## α-magnesium bismuthide in P-3m1
r2SCAN+D3 results
lattice parameter a: 4.630 Å
c-axis lattice parameter: 7.343 Å
measured: a = 4.675, c = 7.416 Å (La2O3 type, low-temperature alpha form)

## BaMn2Sb2 in I4/mmm
r2SCAN+D3 results
remark: D3 may have made this false
lattice parameter a: 4.386 Å
c-axis lattice parameter: 14.247 Å
measured: a = 4.397, c = 14.33 Å (tetragonal ThCr2Si2-type, single crystal, 300 K, single-crystal XRD)

## CuAu-type NbIr
DFT (LDA) results
lattice parameter a: 2.824 Å
c-axis lattice parameter: 3.836 Å
measured: a = 2.848, c = 3.863 Å (diffraction)

## Heusler Mn2VGa
r2SCAN0 results
lattice parameter a: 6.252 Å
measured: a = 5.914 Å (polycrystal, powder XRD)

## Sr (strontium) in Fm-3m
revPBE+D3 results
lattice parameter a: 5.953 Å
measured: a = 6.087 Å (293 K)

## hexagonal FeGe in P6/mmm
r2SCANh results
lattice parameter a: 5.032 Å
c-axis lattice parameter: 4.180 Å
measured: a = 5.003 Å (hexagonal, X-ray diffraction)

## chalcopyrite copper aluminum ditelluride
OFR2 results
lattice parameter a: 5.996 Å
c-axis lattice parameter: 11.922 Å
measured: a = 5.976, c = 11.8 Å (chalcopyrite, 298 K)

## LiCrGe2O6 in P21/c
vdW-DF2 results
lattice parameter a: 9.805 Å
b: 8.941 Å
c-axis lattice parameter: 5.480 Å
∠(a, c): 103.06 deg
measured: a = 9.792, b = 8.715, c = 5.335 Å (monoclinic pyroxene, low-temperature, 2 K, neutron powder diffraction, on the paper's own axes)

## B1 strontium selenide
revTPSS results
lattice parameter a: 6.271 Å
measured: a = 6.23 Å (cF8)

## rock-salt europium telluride
revPBE results
lattice parameter a: 6.625 Å
measured: a = 6.6 Å (NaCl type, 298 K)

## NaAlGe in P4/nmm
LAK results
lattice parameter a: 4.155 Å
c-axis lattice parameter: 7.353 Å
measured: a = 4.163, c = 7.415 Å (anti-PbFCl type, single crystal, single-crystal XRD)

## trirutile nickel tantalate
BLYP results
lattice parameter a: 4.826 Å
c-axis lattice parameter: 9.211 Å
measured: a = 4.722, c = 9.15 Å (trirutile)

## ErBiW2O9 in Pnma
hybrid DFT (HSE06) results
lattice parameter a: 31.971 Å
b: 5.631 Å
c-axis lattice parameter: 3.929 Å
measured: a = 32.112, b = 5.64, c = 3.958 Å (293 K, diffraction, on the paper's own axes)

## AlB2-type scandium diboride
rev-vdW-DF2 results
lattice parameter a: 3.135 Å
c-axis lattice parameter: 3.507 Å
measured: a = 3.148 Å (AlB2 type, X-ray powder diffraction)

## TbN in Fm-3m
HSEsol results
lattice parameter a: 4.886 Å
measured: a = 4.933 Å (diffraction)

## Zr5Pb3 in P63/mcm
DFT-PBE results
lattice parameter a: 8.657 Å
c-axis lattice parameter: 5.878 Å
measured: a = 8.529, c = 5.864 Å (D8_8)

## γ-nickel
AM05 results
lattice parameter a: 3.461 Å
measured: a = 3.524 Å (powder, standard reference value, from (222) reflection, X-ray diffraction)

## L21 Ru2HfSn
revPBE+D3 results
lattice parameter a: 6.363 Å

## C14 TaMn2
AM05 results
lattice parameter a: 4.741 Å
c-axis lattice parameter: 7.783 Å
measured: a = 4.864, c = 7.943 Å (C14)

## potassium tetrasilicate wadeite
DFT-PBE results
lattice parameter a: 6.705 Å
measured: a = 6.612, c = 9.51 Å (high-pressure phase K2SiSi3O9)

## cubic BAs in F-43m
revPBE results
lattice parameter a: 4.833 Å
measured: a = 4.783 Å (zincblende, single crystal)

## Ba3Tb2P4S16 in Pbcn
r2SCANh results
lattice parameter a: 19.280 Å
b: 10.355 Å
c-axis lattice parameter: 12.718 Å
measured: a = 19.113, b = 10.261, c = 12.616 Å (293 K, diffraction, on the paper's own axes)

## α-molybdenum disilicide
rVV10 results
lattice parameter a: 3.233 Å
c-axis lattice parameter: 7.913 Å
measured: a = 3.202 Å (C11b)

## Y-124 (Y-124)
vdW-DF2 results
lattice parameter a: 3.989 Å
b: 28.214 Å
c-axis lattice parameter: 3.938 Å
measured: a = 3.842, c = 27.235 Å (orthorhombic Y124, Ammm, ceramic, Ammm setting, X-ray diffraction, on the paper's own axes)

## stibiocolumbite (NbSbO4)
r2SCANh results
lattice parameter a: 5.552 Å
b: 4.920 Å
c-axis lattice parameter: 11.887 Å
measured: a = 5.557, b = 4.932, c = 11.795 Å (diffraction, on the paper's own axes)

## rock-salt rubidium fluoride in Fm-3m
r2SCAN+D4 results
lattice parameter a: 5.623 Å
measured: a = 5.63 Å (NaCl structure, x-ray diffraction)

## Cs2SnI6 (cesium tin(IV) iodide) in Fm-3m
DFT-PBEsol results
lattice parameter a: 11.555 Å
measured: a = 11.67 Å

## LuCo3 in R-3m
LAK results
lattice parameter a: 5.130 Å
c-axis lattice parameter: 24.033 Å
measured: a = 4.955, c = 24.101 Å (PuNi3 type, X-ray diffraction)

## 3R-LaCuO2
RPBE results
lattice parameter a: 3.896 Å
c-axis lattice parameter: 17.242 Å
measured: a = 3.833, c = 17.092 Å (delafossite)

## α-sodium molybdate
optB88-vdW results
lattice parameter a: 9.110 Å
measured: a = 9.108 Å (298 K)

## rock-salt lanthanum monoselenide
SCAN results
lattice parameter a: 6.098 Å
measured: a = 6.067 Å (fcc)

## Bi4Ge3O12 (bismuth germanate) in I-43d
vdW-DF-cx results
lattice parameter a: 10.488 Å
measured: a = 10.52 Å